{"compound": "C2N2Te3", "space_group": "Pnma", "system": "at 0.5 GPa", "method": "HSE", "calculated smallest direct gap [eV]": 2.264}
{"compound": "BiISr2", "space_group": "R-3m, no. 166", "method": "HSE", "formation energy [eV/atom]": -1.42}
{"compound": "PtS6Sn2", "space_group": "C2/m, no. 12", "system": "(001) in-plane biaxial strain of -0.5%", "method": "HSE06+D3", "volume [Å³/atom]": 21.8}
{"compound": "O4UY", "space_group": "P4/mmm, no. 123", "system": "(001) in-plane biaxial strain of +2.4%", "method": "MGGAC", "remark": "doubtful", "calculated band gap [eV]": 0.00}
{"compound": "Mg2SSe2TeZn2", "space_group": "Amm2, no. 38", "method": "r²SCAN", "onset of strong absorption (10 per μm) [eV]": 3.475, "reflectance at 589 nm [%]": 18.75, "refractive index at 589 nm": 2.526, "extinction coefficient at 589 nm": 0.046, "refractive index at 193 nm": 2.089, "extinction coefficient at 193 nm": 1.921}
{"compound": "Hf2InP", "space_group": "P63/mmc, no. 194", "system": "under biaxial strain of +1.5% in the (0001) plane, other dimensions fixed", "method": "PET-OMAD-S (machine-learned potential)", "energy relative to the unstrained cell [meV/atom]": 6.548, "mean in-plane stress, positive in tension [GPa]": 3.245}
{"compound": "L12 Co3Ti", "system": "+2.4% uniaxial strain parallel to [111]", "method": "SOGGA11", "magnetic moment [μB/atom]": 0.69}
{"compound": "Au2NiSn", "space_group": "R3m, no. 160", "method": "HSE12+SOC", "calculated band gap [eV]": 0.00}
{"compound": "SrLaCu2Ge12", "space_group": "I4/mmm", "system": "+0.5% biaxial strain in the (100) plane", "method": "r²SCAN", "volume [Å³/atom]": 20.7}
{"compound": "Cr2Pt9Cu", "space_group": "I4/mmm", "system": "I4/mmm order with 56% unlike pairs", "method": "MACE-MPA-0 (machine-learned potential)", "volume [Å³/atom]": 14.9}
{"compound": "AsSU", "space_group": "P4/nmm, no. 129", "method": "PET-OMat-S (machine-learned potential)", "volume [Å³/atom]": 20.0, "experiment": "volume 20.41 Å³/atom (diffraction)"}
{"compound": "AgPd2Sn", "space_group": "Pmmm, no. 47", "method": "TPSS", "density of states within about 0.4 eV of the Fermi level [states/eV per atom]": 0.479}
{"compound": "HgSeSnTe", "space_group": "I-4m2, no. 119", "method": "r²SCAN", "density of states within about 0.2 eV of the Fermi level [states/eV per atom]": 0.271}
{"compound": "Al3InIr4Rh4Zn4", "space_group": "P-42m, no. 111", "method": "r2SCAN+SOC", "remark": "doubtful: it includes the strain energy of another functional's geometry", "formation energy [eV/atom]": -0.63}
{"compound": "CF3I", "space_group": "Cmce", "system": "at 1.5 GPa", "method": "r2SCAN+rVV10", "hole mass (harmonic mean over directions) [m_e]": 1.380}
{"compound": "RuTa15", "space_group": "Pm-3m, no. 221", "system": "at p = 10 GPa", "method": "GGA-PBEsol", "volume [Å³/atom]": 16.6}